Computed values

DFT (r2SCAN) gives alpha-MoSi2 in I4/mmm a spectral bandwidth of optical hyperbolicity of 0.00 eV, a C* of 6, a L* value of 74, a CIE a* of 0.00, a b* (yellowness/blueness) of -6 and a plasma energy (minimum over polarisation directions) of 2.14 eV.
phonons at Γ and the response to a field (r2SCAN+rVV10) gives Zn2TeS in I-42d (temperature: 600, bands: hse06, carriers: electrons, doping: 19) an AMSET input static dielectric constant ε$_{0}$ of 9.8 and an effective energy of the polar optical phonons of 34 meV.
hybrid DFT (HSE06) predicts that PbDy2S4 in Pnma (remark: 4f levels left out) has a calculated direct gap E$_{g}$^dir of 2.99 eV and a calculated fundamental gap including spin–orbit effects of 2.64 eV.
r2SCAN+rVV10 predicts that RbSbF$_{6}$ in R-3, no. 148 has a maximum phonon frequency ω$_{max}$ at the Gamma point (no NAC) of 641 cm^-1, a position of the strongest Raman peak between 120 and 400 cm⁻¹ of 287 cm^-1, an absolute Raman efficiency of the dominant line in the 120–400 cm⁻¹ window of 16.4 10⁻⁹ per cm and steradian, a peak area of the strongest Raman mode in the 120–400 cm⁻¹ region normalized to the area of the entire spectrum of 16 % and a differential Raman cross-section per unit volume summed over all non-LO lines between 120 and 400 cm⁻¹ of 27.0 10⁻⁹ per cm and steradian.
DFT (r2SCAN) predicts that NaAlO$_{2}$ in Pna2$_{1}$, no. 33 has a net magnetization of 0.00 Bohr magnetons per atom.
DFT (r2SCAN) gives Cd$_{2}$Si$_{2}$As$_{3}$P in C2, no. 5 a ρ$_{calc}$ of 4.80 g/cm3, a formation energy with respect to competing phases of 3 meV atom⁻¹ and an atomisation energy per atom of 3.16 eV/atom.
Boltzmann equation in r2SCAN+rVV10 predicts that GaGe$_{2}$Sb in I-42d, no. 122 (remark: without scattering by electrons) has an anisotropy factor κ$_{lat}$(max)/κ$_{lat}$(min) at T = 300 K from the BTE with the r2SCAN meta-GGA of 1.05, a lowest directional κ$_{L}$ at 300 K (r2SCAN, phonon BTE) of 20.43 W/(m·K) and a BTE-calculated mean phonon thermal conductivity κ$_{ph}$ at 300 K using the r²SCAN functional of 21.16 W/(m·K).
G0W0 with spin-orbit coupling gives Ba$_{3}$P$_{6}$O$_{6}$N$_{8}$ in P-3, no. 147 a calculated band gap of 6.96 eV.
r2SCAN+rVV10 gives MgZn$_{4}$Te$_{5}$ in P3m1, no. 156 a lattice contribution to the thermal conductivity along a at 300 K (Boltzmann transport, r2SCAN functional) of 12.42 W/(m·K), a component of the lattice thermal conductivity tensor along b at 300 K (DFT-r2SCAN, BTE) of 12.42 W/(m·K), a c-axis lattice thermal conductivity at 300 K from the Boltzmann transport equation with r2SCAN of 7.53 W/(m·K), a κ-weighted median phonon MFP (r2SCAN, BTE, 300 K) of 283.1 nm, an average lattice thermal conductivity κ$_{L}$ at 300 K without isotope scattering (Boltzmann transport equation, r2SCAN) of 11.19 W/(m·K) and a r2SCAN BTE 4ph share of heat-carrying phonon scattering at T = 300 K of 22.3 %.
DFT (r2SCAN) predicts that Ca$_{3}$Pd$_{2}$Ga$_{2}$ in Pbcm, no. 57 has an enthalpy of formation of -0.74 eV/atom.
DFT (r2SCAN) predicts that Mo$_{3}$Se$_{4}$ in R-3, no. 148 has an rms electron velocity at the Fermi level of 1.44 10⁵ m/s, a Drude plasma frequency for E ∥ a of 1.10 eV, an unscreened plasma frequency along b of 1.10 eV and an intraband plasma frequency for c-axis polarisation of 0.71 eV.
r2SCAN+U, with HSE06's ε∞ predicts that CoCr$_{2}$O$_{4}$ spinel has an ω$_{max}$(Γ) with LO–TO splitting of 712 cm^-1 and a width of the range with a negative dielectric constant within the 770–1250 cm⁻¹ window of 0 cm^-1.
hybrid DFT (HSE06) predicts that Al$_{8}$SbAs$_{7}$ in F-43m, no. 216 has an enthalpy of formation of -0.56 eV/atom.
DFT (r2SCAN) gives cubic Laves phase NaPt$_{2}$ an enthalpy of formation of -0.44 eV/atom.
r2SCAN+rVV10 predicts that In2Ga4O9 in C2/m has a mean atomic volume of 11.6 Å³/atom.
DFT (r2SCAN) gives HfZr$_{5}$Zn$_{4}$ in P4/mmm, no. 123 a Fermi-surface variation of the superconducting energy gap Δ calculated with r2SCAN of 151 %, a r2SCAN superconducting coherence length in the clean limit of 117 nm, a clean-limit London penetration depth (r2SCAN) of 90 nm, a λ⟨ω²⟩ (r2SCAN) of 108 meV² and a logarithmically averaged phonon energy ħω_log of 10.4 meV.
r2SCAN, from the optical spectrum predicts that Sc2GaAs in Cmcm has a plasma frequency of the Drude term of 2.84 eV.
r2SCAN+U predicts that Fe$_{10}$O$_{11}$ in P-1, no. 2 has a bulk elastic modulus of 164 GPa.
hybrid DFT (HSE06) predicts that Hg3CdTe4 in P-43m (temperature: 300) (remark: k-mesh untested) has a κ$_{L}$ along the highest-κ$_{L}$ direction (BTE, HSE06, 300 K) of 1.11 W/(m·K), a κ$_{L}$,avg (300 K, isotopically pure, BTE, HSE06) of 1.11 W/(m·K), a phonon thermal conductivity along a at 300 K from the BTE with HSE06 force constants of 1.11 W/(m·K), a lattice thermal conductivity κ$_{b}$ at 300 K from HSE06 BTE calculations of 1.11 W/(m·K) and a c-axis lattice thermal conductivity at 300 K from the Boltzmann transport equation with HSE06 of 1.11 W/(m·K).
DFT (r2SCAN) predicts that VNi$_{5}$ in C2/m, no. 12 has a mean atomic volume of 10.7 Å³/atom.
r2SCAN+rVV10 predicts that NbPd$_{2}$Te$_{3}$ in P2$_{1}$/m, no. 11 has an enthalpy of formation of -0.47 eV/atom.
r2SCAN+rVV10 predicts that Tl$_{2}$DyCl$_{5}$ in Pnma, no. 62 (remark: 4f levels left out) has a calculated band gap of 3.87 eV.
r2SCAN+rVV10 gives InTe in P6$_{3}$/mmc, no. 194 a calculated direct gap E$_{g}$^dir of 0.82 eV. When InTe (P63/mmc) is measured, the band gap is 1.8 eV (film, 2 layers, scanning tunnelling spectroscopy).
DFT (r2SCAN) gives Y$_{5}$ZnTe$_{4}$(310) surface in I4/m, no. 87 an E$_{surf}$ of 0.55 J/m2.